Calculated properties

Task: estimate the r2SCAN+U shifted to the HSE06 gap result for MnCO3 (P2/c).
Answer: direct absorption edge (α = 1 μm⁻¹) 5.39 eV, computed blueshift of the absorption onset from the bandgap 0.12 eV, direct absorption edge (α = 10 μm⁻¹) 5.69 eV, optical absorption coefficient for vertical transitions at a wavelength of 589 nm 0.00 per μm and ideal solar cell efficiency η (thickness L = 0.5 μm, direct absorption) 0.0 %

Task: estimate the r2SCAN result for orthorhombic Ag2CrO4 (Fddd, #70).
Answer: bulk modulus 64 GPa
Measurements on Ag2CrO4 (Pnma) find a bulk modulus of 52 GPa (powder, 295 K, X-ray diffraction in a diamond-anvil cell to 3.5 GPa).

Task: estimate the r2SCAN+rVV10 result for monoclinic SrSb3 (C2/m, #12).
Answer: unscreened plasma frequency 2.00 eV, RMS Fermi velocity 5.56 ×10⁵ m/s, ρ_0λ product 72.5 ×10⁻¹⁶ Ω m², minimum plasma energy ħω_p 1.20 eV, maximum plasma energy ħω_p 2.65 eV and ρλ along the most favorable axis 45.3 ×10⁻¹⁶ Ω m²

Q: What does r2SCAN give for monoclinic Y2IrGa2 (C2/m, #12) (remark: metallic, and in good metals electrons carry most of the heat)?
A: The K/G is 2.09, the longitudinal elastic wave velocity (v_l) is 4.37 km/s, the shear sound velocity is 2.36 km/s, the Debye-averaged speed of sound is 2.64 km/s, the θ_D is 284 K and the κ_min is 0.66 W/m·K.

Q: What does r2SCAN+rVV10 give for Cs2PdI3Br (Amm2)?
A: The formation enthalpy is -1.18 eV atom⁻¹.

Q: What does r2SCAN give for tetragonal La5PdIn4 (P4/mmm, #123)?
A: The Re(ε) at 633 nm is -3.3 and the imaginary part of the dielectric function at 633 nm is 23.

Task: estimate the r2SCAN result for orthorhombic FeRhAu (Cmcm, #63).
Answer: total magnetic moment per atom 1.38 Bohr magnetons per atom

Task: estimate the r2SCAN result for tetragonal NaSn (I41/acd, #142).
Answer: energy above the ground-state hull 8 meV atom⁻¹, energy of cohesion 2.43 eV atom⁻¹, mass density 3.96 g/cc and E_form (SOC) -0.264 eV atom⁻¹
When it is measured, the formation enthalpy is -45.9 kJ/mol (at 298 K).

Q: What does r2SCAN give for HfBe5 (P6/mmm)?
A: The average volume of hafnium atoms by Bader partitioning is 14.4 Å3 and the average volume of beryllium atoms by Bader partitioning is 9.3 Å3.

Q: What does r2SCAN give for Y3Mg3Rh2Au (P-62m)?
A: The formation enthalpy is -0.67 eV atom⁻¹.

Task: estimate the r2SCAN+U result for monoclinic KLi2UBr6 (C2/c, #15).
Answer: average volume of potassium atoms by Bader partitioning 22.2 Å3, average volume of lithium atoms by Bader partitioning 4.0 Å3, average volume of uranium atoms by Bader partitioning 23.2 Å3 and average volume of bromine atoms by Bader partitioning 45.5 Å3

Q: What does r2SCAN+rVV10 give for monoclinic Cu3(SeO3)2F2 (C2/m, #12)?
A: The total magnetic moment per atom is 0.00 Bohr magnetons per atom.